At the HSE level, Pb2BiO2I2F [P4/nmm, tetragonal] shows a theoretical band gap of 0.60 eV.

According to r²SCAN, a (105) slab of Co2IrPt2 [I4/mmm, tetragonal] (slab: large) has a DFT-r2SCAN adsorption energy of atomic oxygen of -0.16 eV.

At the r²SCAN level, ScNi4Si [P-6m2, hexagonal] shows an incompressibility of 181 GPa.

According to r²SCAN, B19 MoIr has an incompressibility of 332 GPa.

According to r²SCAN, Sr2Gd5As3Te4 [I4/mmm, tetragonal] has an incompressibility of 54 GPa.

According to r²SCAN, Sc2ZrInP2S2 [R-3m, rhombohedral] has a V/N of 20.6 Å³ per atom.

At the r²SCAN+U+rVV10 level, pyrochroite manganese dihydroxide shows a maximum on-site magnetic moment of 4.29 Bohr magnetons, a J_s of 0.00 T and a FM stabilisation energy against the most favourable competing order of -3 meV per magnetic atom. As measured, it has an ordered moment of 4.95 μB (powder, for Mn, low-temperature magnetic structure determination).

According to r²SCAN, Pd3Al [Pm-3m, cubic] has a shear modulus of 54 GPa and a Young's modulus of elasticity of 146 GPa.

At the r²SCAN+D4 level, BiCu2SbSe2S2 [Pmn21] shows a density of 6.28 g/cm3 and an energy above the lowest-energy combination of other phases of 39 meV per atom.

At the HSE level, RbCu2VSe2S2 [Ama2, orthorhombic] shows a theoretical band gap of 1.91 eV.

According to r²SCAN, Dy3ScS6 [Ia-3, cubic] has a V/N of 24.4 Å³ per atom.

According to r²SCAN, CsNb5W4Si18N36 [Amm2] has an incompressibility of 73 GPa.

At the r²SCAN+rVV10 level, a (120) slab of ZnBe3Te4 [Pmn2_1, orthorhombic] shows a surface energy γ of 0.50 J/m2.

According to r²SCAN, the (110) surface of Fe3Rh2Al [P4/mmm] has a workfunction of 4.75 eV.

At the r²SCAN level, a (120) slab of BeSiAs2 [Pna2_1, orthorhombic] shows a surface energy γ of 0.87 J/m2.

At the r²SCAN level, ruthenium diboride (RuB2) [R-3m, rhombohedral] shows a V/N of 8.9 Å³ per atom. Experimentally, RuB2 (Pmmn) has a volume of 8.97 Å³/atom (diffraction).

At the r²SCAN+rVV10 level, Bi31TcAs16S31Cl [Pm, monoclinic] shows a density of 7.15 g/cm3, an energy above the lowest-energy combination of other phases of 46 meV per atom, a cohesion energy of 3.18 eV/atom and a density of states at the Fermi energy of 0.00 per eV per atom.

At the the study of adsorption in HSE06 (starting from r²SCAN's structures) level, a (0001) slab of AlZr4S8 [R-3m, rhombohedral] shows a HSE06 ΔE_ads(H) of -0.76 eV.

At the HSE level, Na2BaGeTe4 [I-42m, tetragonal] shows a theoretical direct band gap of 1.27 eV and a theoretical energy gap including spin-orbit interaction of 1.21 eV.

According to r²SCAN+rVV10, Na3ScF6 [R-3] has a density of 2.76 g/cm3, an energy above the lowest-energy combination of other phases of 6 meV per atom and a cohesion energy of 4.84 eV/atom. In the lab, Na3ScF6 (β, P21/c) shows a density of 2.87 g/cm³ (X-ray density, X-ray diffraction).

According to r²SCAN+U, Mg8Mo16O31N [Cm, monoclinic] has an incompressibility of 158 GPa.

According to vdW-DF3-opt2, ScSCl [Pmmn, orthorhombic] has a theoretical band gap of 1.91 eV.

According to the study of adsorption in HSE06 (starting from r²SCAN's structures), the (010) surface of Nb2MoBC2 [Cmcm] has a HSE06 ΔE_ads(H) of 0.10 eV.

According to r²SCAN, Fe14Sn9Sb [Amm2] has a density of 7.59 g/cm3, an energy above the lowest-energy combination of other phases of 181 meV per atom, a cohesion energy of 3.87 eV/atom and a density of states at the Fermi energy of 0.53 per eV per atom.